BEEF-vdW run on AlB2-type B2Cr, biaxially strained by +1.5% in the (0001) plane finished: calculated band gap = 0.00 eV [measured: unstrained B2Cr (P6/mmm): band gap 0 eV (a metal, no gap)]
r²SCAN run on Cd2Sn2Se3Te in P4mm, on the lattice of Pb2Sn2Se3Te finished: density of states within about 0.2 eV of the Fermi level = 0.077 states/eV per atom
r²SCAN run on MgHg3Se4 in Pc, -1% uniaxial strain along [001] finished: lattice constant a = 7.487 Å, lattice constant b = 8.704 Å, lattice constant c = 7.443 Å, density = 6.818 g/cm³, mean distance to the nearest neighbour = 2.625 Å, shortest distance from Hg to its first shell of neighbours = 2.667 Å
r²SCAN run on BaO4Tl2 in Cmcm, #63, +1.5% strain along [001], no Poisson relaxation finished: calculated band gap = 0.20 eV
HSE run on CdN2Ti in I-42d, #122, using the ZnTiN2 cell parameters finished: calculated band gap = 2.56 eV
v2-sregTM run on AlB2 in P6/mmm, #191, uniaxial strain ε = +1% along [11-20] finished: density of states within about 0.2 eV of the Fermi level = 0.123 states/eV per atom
r2SCAN+SOC run on AlPt7 in Fm-3m, #225 (remark: doubtful: the average over energy may be far from the value at the Fermi level itself, and can even change the other way) finished: density of states within about 0.2 eV of the Fermi level = 0.943 states/eV per atom
GGA-PBEsol run on MnNbTa in Imma, #74, AFM, alternating (100) planes finished: magnetic moment = 0.00 μB/atom
SOGGA run on AlK2O6Ta in Fm-3m, #225, -4.5% strain along [001], no Poisson relaxation finished: calculated band gap = 0.00 eV
GGA-PBEsol run on CuFe5Se8 in F-43m, #216 (remark: doubtful) finished: calculated band gap = 0.00 eV
r²SCAN run on Y5TiZn6 in Immm finished: density of states within about 0.4 eV of the Fermi level = 0.785 states/eV per atom, shear modulus (Hill average) = 38.69 GPa, Young's modulus (Hill average) = 98.18 GPa, Poisson's ratio (Hill average) = 0.269, longitudinal speed of sound in a polycrystal = 4.599 km/s, transverse speed of sound in a polycrystal = 2.586 km/s
LDA run on AsMnPd5 in P4/mmm, #123, moments aligned ↑↑↓ (remark: doubtful) finished: energy relative to the parallel start = 81.81 meV per Mn atom
HSE run on CdGeLi2S3Se in Cm, #8 finished: density = 3.531 g/cm³, mean distance to the nearest neighbour = 2.330 Å, lattice constant a = 7.965 Å, lattice constant b = 7.885 Å, lattice constant c = 6.843 Å, β of the conventional cell = 125.0 °
HSE12 run on Ag4S6SeTe in P1, #1 finished: calculated band gap = 2.59 eV
GGA-PBEsol run on BaBi4CaIn2 in Imma, #74 finished: volume = 30.6 Å³/atom
GGA-PBEsol run on ZrGeO4 in I41/amd finished: elastic Debye temperature = 582.5 K
r2SCAN+D3(BJ) run on Ge3Hf3S2Se10 in Cm, #8 finished: volume = 24.8 Å³/atom
HSE12s run on Ag6CaGe2 in P4/mmm, #123, biaxially strained by -2% in the (001) plane finished: density of states within about 0.2 eV of the Fermi level = 0.263 states/eV per atom, mean in-plane stress, positive in tension = -1.664 GPa
TPSS run on AuMn5 in P-62m, #189 (remark: doubtful: it includes the strain energy of another functional's geometry) finished: formation energy = 0.41 eV/atom
TM run on As2Cr in Pnnm, #58, up-down-up-down spin configuration finished: magnetic moment = 0.00 μB/atom
MACE-MPA-0 (machine-learned potential) run on CoFe4NiPd2 in P4/mmm, #123 finished: elastic constant C44 = 99.30 GPa, Poisson's ratio (Hill average) = 0.320, longitudinal speed of sound in a polycrystal = 5.226 km/s, transverse speed of sound in a polycrystal = 2.688 km/s, elastic Debye temperature = 383.5 K
rev-vdW-DF2 run on demicheleite-(Br) (BiBrS) in Pnma, #62, biaxially strained by +1.2% in the (010) plane finished: electron effective mass = 0.38 m_e
r2SCAN+D3(BJ) run on C7H9NO2S in P1, #1, P = 2 GPa finished: lowest optical phonon at the zone centre (negative if imaginary) = 47.69 cm⁻¹
GGA-PBEsol run on Mg7CdSi4 in P-43m, +2.25% shear strain between [110] and [001] finished: energy relative to the unstrained cell = 1.350 meV/atom, shear stress = 0.937 GPa
r²SCAN run on H7SrTa in P2_1/m, #11, P = 9 GPa (remark: doubtful: two programs disagree under PBEsol) finished: electron effective mass = 2.04 m_e
GGA-PBEsol run on BCo6Ga2 in P-62m, #189 finished: magnetic moment = 0.69 μB/atom
HSE06+D3 run on S in C2/c, #15, biaxially strained by +0.75% in the (100) plane finished: calculated band gap = 3.23 eV [measured: unstrained S (Fddd): band gap 2.6 eV (300 K)]
HSE run on LaO3Y in R-3, #148 finished: volume = 16.0 Å³/atom
r²SCAN run on Bi2O8TaV in P2/c, #13 finished: formation energy = -2.21 eV/atom
r²SCAN run on Mo2Si2TiZr in Pmn2_1, #31 finished: formation energy = -0.70 eV/atom
HSE run on PbSSeZn in R3m, #160 finished: calculated band gap = 1.12 eV
WC run on ordered Sr0.5Ca0.5Sn2 in P2/m, #10 finished: lowest optical phonon at the zone centre (negative if imaginary) = 19.86 cm⁻¹